Computed values

rhombohedral C3Ge2HfSi4 (space group R3m, #160) by TPSS → density of states within about 0.2 eV of the Fermi level 0.274 states/eV per atom
MgSiP2O8 (space group Amm2) by MACE-MPA-0+D3(BJ) (machine-learned potential) → shear modulus (Hill average) 72.73 GPa, Young's modulus (Hill average) 171.5 GPa, Poisson's ratio (Hill average) 0.179, longitudinal speed of sound in a polycrystal 7.532 km/s, transverse speed of sound in a polycrystal 4.709 km/s, elastic Debye temperature 711.5 K
orthorhombic BiIr2NbS8 (space group Pmn21, #31), under biaxial strain of -2% in the (001) plane by r²SCAN+D3(BJ) (remark: doubtful: the gap is so narrow that the bands may be crossed or inverted) → calculated smallest direct gap 0.365 eV
trigonal ordered Ge0.2Si0.8C (space group P3m1, #156) by PBE → calculated smallest direct gap 3.112 eV
InAl3O6 (space group R3) by MACE-MPA-0 (machine-learned potential) → volume 10 Å³ per atom
C14 TiZn2 (space group P63/mmc, #194), under biaxial strain of +3% in the (0001) plane by BLYP → volume 16 Å³ per atom [observed: unstrained TiZn2 (P63/mmc): volume = 15.19 Å³/atom (diffraction)]
HfZr3O8 (space group Pm-3m) by r²SCAN+D3(BJ) → formation energy -3.7 eV per atom
ZrSi5N8 (space group Pm), +3% biaxial strain in the (010) plane, other dimensions held by HSE06@PBE → calculated smallest direct gap 3.527 eV
orthorhombic ordered W0.25Mo0.75S2 (space group Pmm2, #25), under biaxial strain of +1% in the (010) plane by r²SCAN+rVV10 → lattice constant a 3.206 Å, lattice constant b 12.37 Å, lattice constant c 5.554 Å, density 5.488 g/cm³, mean distance to the nearest neighbour 2.411 Å, shortest distance from Mo to its first shell of neighbours 2.412 Å
SiSn (space group P63mc) by LDA → lowest optical phonon at the zone centre (negative if imaginary) 42.83 cm⁻¹
hexagonal MoN2Nb (space group P63/mmc, #194), under biaxial strain of -1.5% in the (0001) plane by PBE → volume 10 Å³ per atom
SnGeSi2O8 (space group Cmmm) by PBEsol → lattice constant a 6.146 Å, lattice constant b 6.300 Å, lattice constant c 5.754 Å, density 5.598 g/cm³, mean distance to the nearest neighbour 1.825 Å, shortest distance from O to its first shell of neighbours 1.780 Å